DFT results

1. trigonal SrYPt2P2 [P-3m1], (11-20) slab, t_film = 4.1 Å: HSE06 theoretical electronic band gap 0.00 eV
2. monoclinic Ba2Ga2SnGeSb6 [Pm]: r²SCAN theoretical electronic band gap 0.00 eV
3. monoclinic Ag2Al2S3O [C2]: evGW@r²SCAN theoretical electronic band gap 3.71 eV
4. LaY2In [I-4m2], (100) surface, 4.8 Å film: r²SCAN+SOC theoretical electronic band gap 0.00 eV
5. Hf3ZrC2N2 [C2/m], (010) surface, 6.5 Å film: LDA theoretical electronic band gap 0.00 eV
6. CuAu2Te4 [C2/m], (001) surface, 12.1 Å film: HSE06 theoretical electronic band gap 0.00 eV
7. orthorhombic ordered Cd0.8Zn0.2S [Imm2]: GGA-PBEsol theoretical electronic band gap 1.12 eV
8. HfZr2Ag [P4/mmm], (110) surface, 11.1 Å film: HSE06 theoretical electronic band gap 0.00 eV
9. β-MoNi4, (101) slab, t_film = 6.0 Å: HISS+SOC theoretical electronic band gap 0.00 eV [expt.: bulk MoNi4 (I4/m): band gap 0 eV (metallic, no gap)]
10. BaPb2F5I [P4/nmm], (100) surface, 12.0 Å film: HSE06 theoretical electronic band gap 3.88 eV
11. monoclinic Hg2InSe [C2/m], (010) slab, t_film = 10.2 Å: HSE06 theoretical electronic band gap 0.25 eV
12. hexagonal HfTe [P-6m2], (11-20) slab, t_film = 9.2 Å: WC+SOC theoretical electronic band gap 0.00 eV
13. MgScCu2, (10-10)-oriented film, roughly 11 angstroms thick, using the ordered phase's crystallographic axes, outermost copper atoms replaced by palladium: HISS+SOC theoretical electronic band gap 0.00 eV
14. monoclinic CaAg3Ga3 [P21/m], (010) slab, t_film = 8.7 Å: HSE12s theoretical electronic band gap 0.00 eV
15. orthorhombic CaCuP2 [Cmcm], (001) slab, t_film = 12.8 Å: GGA-PBEsol theoretical electronic band gap 0.00 eV
16. Ag4TeSe5 [I4/m]: r²SCAN+SOC theoretical electronic band gap 0.00 eV